formula, space group, system, expt., functional, remark, result
cesium hafnium bromide, "R-3m, No. 166", -, -, PBEsol, -, "frequency of the lowest Γ-point optical mode (negative values denote imaginary frequencies) 28.99 1/cm; orientationally averaged electronic relative permittivity εr,∞ 3.526; polarization-averaged long-wavelength refractive index 1.878; birefringence (ne − no) 0.000"
MgCd3STe3, "R3m, No. 160", -, -, TM, -, formation energy -0.5 eV atom⁻¹
Sc3Pd2Ni, "P4/mmm, No. 123", -2% uniaxial deformation along [110], -, PBEsol, without LO-TO splitting, highest Γ-point phonon frequency 246 1/cm
ScCuIn, "P63/mmc, No. 194", -, -, PBEsol, -, DOS near EF (about ±0.2 eV) 0.743 states/eV per atom; modulus of rigidity (Hill average) 45.58 GPa; aggregate Young's modulus Y (VRH) 117.0 GPa; Hill-averaged Poisson ratio 0.283; longitudinal sound speed in the polycrystalline material 4.705 km s⁻¹; aggregate shear-wave velocity VS 2.587 km s⁻¹
Ga2AlP3, "P3m1, No. 156", biaxially strained by +1% in the (0001) plane, -, r2SCAN0, -, calculated Eg 3.1 eV
PdPtH6, R-3, -0.8% biaxial strain in the (10-10) plane, -, r2SCAN, without LO-TO splitting, highest Γ-point phonon frequency 2067 1/cm
InB3As4, P-4m2, -, -, HSE06, -, formation energy 0.1 eV atom⁻¹
Zn4S2SeTe, "I-4, No. 82", -, -, r2SCAN, without LO-TO splitting, highest Γ-point phonon frequency 302 1/cm
Hf4SiGe3, "Pm, No. 6", -, -, r2SCAN, -, ρ 11.18 g cm⁻³; average distance from each atom to its closest neighbor 2.650 Å; length of lattice vector a 5.301 Å; lattice parameter b 3.871 Å; length of lattice vector c 6.951 Å; cell angle beta (conventional cell) 90.20 °
potassium aurate, "Cmcm, No. 63", biaxially strained by -0.75% in the (001) plane, -, PBEsol, without LO-TO splitting, highest Γ-point phonon frequency 607 1/cm
CsCl-type LiPd, Pm-3m, +3% biaxial strain in the (111) plane, unstrained LiPd (Pm-3m): volume = 13.31 Å³/atom (diffraction), MS-B86bl, -, average volume per atom 14 Å³/atom
CaCu4P2, "R-3m, No. 166", biaxially strained by +1% in the (0001) plane, -, PBEsol, -, average volume per atom 15 Å³/atom
Ba2Sr2As2O, "I4/mmm, No. 139", -, -, vdW-DF-cx, -, calculated Eg 0.6 eV
Pd3InSnBi, "R3, No. 146", -, -, PBEsol, -, frequency of the lowest Γ-point optical mode (negative values denote imaginary frequencies) 47.88 1/cm
Zr2TiSe6, C2/m, -, -, HSE06, doubtful, calculated Eg 0.7 eV
Mg2Zn2CdO5, "Cm, No. 8", -, -, rev-vdW-DF2, -, formation energy -2.0 eV atom⁻¹